Hg2Zn3S3Se2 (R3m, no. 160)
functional: Stillinger-Weber (force field)
lowest optical phonon at the zone centre (negative if imaginary): 33.08 cm⁻¹

RbNaZn2P2 (P4mm, no. 99)
functional: r²SCAN+D3(BJ)
calculated band gap: 1.02 eV

zinc-blende cadmium(II) sulfide
functional: PET-OMat-S (machine-learned potential)
volume: 26.1 Å³ per atom
experiment: volume 24.81 Å³/atom (diffraction)

SrCaAgP (F-43m, no. 216)
functional: DFT (PBEsol)
remark: without LO-TO splitting
top optical phonon: 163 cm⁻¹

CaMg2CdO4 (Cmmm, no. 65)
functional: r²SCAN+D3(BJ)-ATM
energy of formation: -2.49 eV per atom

TaTi2Mo5 (I4/mmm, no. 139)
functional: hybrid DFT (HSE06)
density of states within about 0.2 eV of the Fermi level: 0.771 states/eV per atom
shear modulus (Hill average): 56.19 GPa
Young's modulus (Hill average): 155.4 GPa
elastic constant C11: 314.1 GPa
elastic constant C12: 211.7 GPa
elastic constant C13: 155.1 GPa

Cu3AsSe3S (R3m, no. 160)
functional: PET-MAD-S 1.6 (machine-learned potential)
volume: 20.6 Å³ per atom

Cs3RbAu2P2 (Pm, no. 6)
functional: DFT (LDA)
calculated smallest direct gap: 0.709 eV

Rh2GeSb (Pmc21, no. 26)
functional: DFT (r2SCAN)
resistivity at 300 K: 22.6 μΩ cm

Cs3Ga3SbAs2H3 (R3, no. 146)
functional: hybrid DFT (HSE06)
density: 4.704 g/cm³
mean distance to the nearest neighbour: 2.155 Å
lattice constant a: 7.347 Å
lattice constant c: 19.99 Å
mean distance from Sb to its 3 nearest neighbours: 2.710 Å
mean distance from As to its 3 nearest neighbours: 2.518 Å

NiRu3Co4 (C222, no. 21)
functional: r²SCAN+rVV10
net moment: 1.20 μB per atom

Ba2Cu2HfSe4S (Cm, no. 8)
functional: MACE-MPA-0 (machine-learned potential)
energy of formation: -1.32 eV per atom